Simulation summary

orthorhombic InGa₃AsBi₃ (#25) by DFT (r2SCAN) => a 4.429 angstrom, length of lattice vector b 4.426 angstrom, c-axis lattice parameter 12.67 angstrom, crystallographic density D_x 6.858 g/cm^3, avg. NN distance r_NN 2.688 angstrom, average nearest-neighbor distance around Bi (CN = 4) 2.777 angstrom
cubic MnTiF₆ (#225) by hybrid DFT (HSE06) => a 7.954 angstrom, crystallographic density D_x 2.862 g/cm^3, avg. NN distance r_NN 1.896 angstrom, minimum atomic pair distance r_min 1.865 angstrom [measured: MnTiF6 (VF3 type, R-3c): density 3.09 g/cm³ (powder, X-ray density)]
Ca2Ag4ZnGa3 (C222) by DFT (r2SCAN) => a 6.052 angstrom, length of lattice vector b 6.063 angstrom, c-axis lattice parameter 11.14 angstrom
orthorhombic Hf₃ZrRu₄ (#47) by DFT (r2SCAN) => a 3.242 angstrom, length of lattice vector b 4.573 angstrom, c-axis lattice parameter 9.150 angstrom
monoclinic Ta₃Ru₄Ga (#12) by DFT (r2SCAN) => a 7.704 angstrom, length of lattice vector b 4.331 angstrom, c-axis lattice parameter 7.798 angstrom, crystallographic density D_x 13.95 g/cm^3, avg. NN distance r_NN 2.664 angstrom, average nearest-neighbor distance around Ta (CN = 8) 2.706 angstrom
hexagonal Mg₂Pd₃Sn₃ (#193) by DFT (r2SCAN) => a 7.938 angstrom, c-axis lattice parameter 5.758 angstrom, crystallographic density D_x 7.653 g/cm^3, avg. NN distance r_NN 2.742 angstrom, minimum atomic pair distance r_min 2.697 angstrom
triclinic Mg₇ReP₄N₁₂ (#1), near configuration by hybrid DFT (HSE06) => a 7.320 angstrom, length of lattice vector b 7.393 angstrom, c-axis lattice parameter 9.761 angstrom, d_min(Re–Re) 2.368 angstrom
MoI3 (Pmmn), Br substituting for I (site 2 of 4), 1 in 24 by r2SCAN+rVV10 => a 6.502 angstrom, length of lattice vector b 12.34 angstrom, c-axis lattice parameter 7.124 angstrom, ⟨d_NN⟩ (dopant site, 2-fold coordination) 2.639 angstrom, relative variation of the volume per atom -0.578 %
orthorhombic Co₂Ge (#62) by DFT (r2SCAN) => a 4.986 angstrom, length of lattice vector b 3.822 angstrom, c-axis lattice parameter 7.144 angstrom, crystallographic density D_x 9.294 g/cm^3, avg. NN distance r_NN 2.359 angstrom, average nearest-neighbor distance around Co (CN = 13) 2.573 angstrom [measured: a = 5.02, b = 3.82, c = 7.26 Å (orthorhombic Co2Si-type, XRD, on the paper's own axes); Co2Ge (hexagonal, P63/mmc): density 8.91 g/cm³]
orthorhombic Ta₄Cr₃ (#65), Ta-site vanadium (15-fold site), 1 out of 16 by DFT (r2SCAN) => a 4.850 angstrom, length of lattice vector b 8.398 angstrom, c-axis lattice parameter 5.229 angstrom, ⟨d_NN⟩ (dopant site, 15-fold coordination) 2.963 angstrom, relative variation of the volume per atom -0.827 %
hexagonal Nb₂PdAl₃ (#194) by DFT (r2SCAN) => a 5.208 angstrom, c-axis lattice parameter 7.953 angstrom, crystallographic density D_x 6.634 g/cm^3, avg. NN distance r_NN 2.619 angstrom, minimum atomic pair distance r_min 2.516 angstrom
Cr23C6-type Co₂₃B₆ by DFT (PBEsol) => a 10.28 angstrom [measured: a = 10.462 Å (single crystal, single-crystal X-ray diffraction)]
orthorhombic Ti₃InO (#63) by DFT (r2SCAN) => a 3.060 angstrom, length of lattice vector b 11.09 angstrom, c-axis lattice parameter 8.801 angstrom, crystallographic density D_x 6.102 g/cm^3, avg. NN distance r_NN 2.231 angstrom, average nearest-neighbor distance around In (CN = 11) 2.926 angstrom
tetragonal ScPd₅Te (#123), Te-site S, 1 out of 4 by DFT (r2SCAN) => a 4.056 angstrom, c-axis lattice parameter 7.246 angstrom, ⟨d_NN⟩ (dopant site, 8-fold coordination) 2.580 angstrom, relative variation of the volume per atom -2.289 %
Ti2MoAl2 (P-1) by DFT (r2SCAN) => a 2.834 angstrom, length of lattice vector b 4.429 angstrom, c-axis lattice parameter 6.827 angstrom, crystallographic density D_x 5.133 g/cm^3, avg. NN distance r_NN 2.632 angstrom, average nearest-neighbor distance around Ti (CN = 14) 2.928 angstrom
Ag2TeS (P1), Zn substituting for Ag (site 3 of 4), 1 in 16 by DFT (PBEsol) => a 5.996 angstrom, length of lattice vector b 6.170 angstrom, c-axis lattice parameter 6.049 angstrom, mean shortest interatomic distance from the doping site 2.235 angstrom, relative variation of the volume per atom 1.481 %
trigonal Nb₂C (#164), Nb-site Ge, 1 out of 18 by DFT (r2SCAN) => a 3.122 angstrom, c-axis lattice parameter 5.003 angstrom, ⟨d_NN⟩ (dopant site, 3-fold coordination) 2.562 angstrom, relative variation of the volume per atom -0.214 %
monoclinic InGa₇P₂As₆ (#8), As-site Sb (site 3 of 6), 1 out of 12 by hybrid DFT (HSE06) => a 4.023 angstrom, length of lattice vector b 6.976 angstrom, c-axis lattice parameter 13.87 angstrom, ⟨d_NN⟩ (dopant site, 4-fold coordination) 2.596 angstrom, relative variation of the volume per atom 1.529 %
GaAl3As2Sb2 (R3m), Si substituting for As (next to 4 Al), 1 in 8 by DFT (r2SCAN) => a 4.175 angstrom, c-axis lattice parameter 41.46 angstrom, ⟨d_NN⟩ (dopant site, 4-fold coordination) 2.442 angstrom, relative variation of the volume per atom -0.208 %
Ba8RhPtAg2 (P2/m) by DFT (r2SCAN) => a 7.659 angstrom, length of lattice vector b 9.429 angstrom, c-axis lattice parameter 7.782 angstrom
Zr5NbCN5 (P4/mmm), Sb substituting for Nb, 1 in 4 by DFT (r2SCAN) => a 3.252 angstrom, c-axis lattice parameter 13.80 angstrom, ⟨d_NN⟩ (dopant site, 6-fold coordination) 2.275 angstrom, relative variation of the volume per atom 1.217 %
orthorhombic NaLaHf₂O₆ (#44) by DFT (r2SCAN) => a 5.768 angstrom, length of lattice vector b 8.045 angstrom, c-axis lattice parameter 5.721 angstrom
orthorhombic TaNbN₂ (#44), Nb-site Zr, 11.1% Zr doping by DFT (r2SCAN) => a 2.905 angstrom, length of lattice vector b 2.909 angstrom, c-axis lattice parameter 10.33 angstrom, ⟨d_NN⟩ (dopant site, 6-fold coordination) 2.282 angstrom, relative variation of the volume per atom 0.599 %
monoclinic Ac₂MnNiO₆ (#12) by DFT (r2SCAN) => a 9.600 angstrom, length of lattice vector b 5.539 angstrom, c-axis lattice parameter 5.554 angstrom